formula	space group	system	theory	remark	work function [eV]	measured
MoVS4	Cm, #8	isolated sheet, 1 layer	rVV10	-	6.1	-
2H-tantalum(IV) sulfide	-	isolated sheet, 1 layer	rev-vdW-DF2	-	6.1	TaS2 (P63/mmc): work function = 5.6 eV
Ba2SnBi2	P4/mbm	(100) surface, 21.0 Å film	MGGAC	-	3.1	-
Ir2Al8Ge(010) slab	C2/m, #12	14.2 Å film	DFT-PBEsol	-	4.4	-
CaCu2Al(11-20) slab	R3m, #160	8.3 Å film	rev-vdW-DF2	-	3.9	-
Ir3Rh3Pt(0001) slab	R-3, #148	8.8 Å film	BEEF-vdW	-	5.6	-
AgSbSe(010) slab	Pnma, #62	8.6 Å film	DFT-PBEsol	-	4.8	-
LiTaCoAl(110) slab	F-43m, #216	12.5 Å film	DFT-r2SCAN	-	3.5	-
FeCo5(110) slab	P4/mmm, #123	3.5 Å film	DFT-r2SCAN	-	4.5	-
YRh2B2C(100) slab	I4/mmm, #139	9.4 Å film	TM	-	4.3	-
TiNbVIr(110) slab	F-43m, #216	8.7 Å film	HSE12s	-	4.5	-
CuAs2Se	P3m1, #156	isolated sheet, 1 layer	DFT-r2SCAN	doubtful	4.4	-
La3Au4Sn2	C2/m	(010) surface, 4.7 Å film	HSE03	-	4.0	-
Ta4Ru(110) slab	I4/m, #87	10.2 Å film	DFT-PBEsol	-	4.1	-
Mn2Ga2Se5	P-3m1	sheet, 1 layer	r2SCAN+rVV10	not the ground state	4.1	-
LaIrPdGa2	P4/nmm	(100) surface, 4.3 Å film	DFT-HSE06	-	3.4	-
FeAl6Si2(10-10) slab	P-62m, #189	5.8 Å film	DFT-HSE06	-	4.1	-
Zr2ZnSi(010) slab	Amm2, #38	9.5 Å film	rev-vdW-DF2	-	4.0	-
Au6CuAl2(001) slab	Fmmm, #69	12.4 Å film	DFT-r2SCAN	-	4.8	-
Zr2TiNi(110) slab	P4mm, #99	4.4 Å film	AM05	-	3.2	-
FeCo3Ga2	P4/mmm	(101) surface, 10.8 Å film	DFT-r2SCAN	-	4.3	-
Mg4La2PtAg(010) slab	Amm2, #38	11.0 Å film	rMGGAC	-	3.1	-
CeRuSi3	I4mm	(100) surface, 4.1 Å film	r2SCAN+SOC	-	4.3	-
BaZn2Al5(100) slab	Immm, #71	10.6 Å film	GAM	-	3.5	-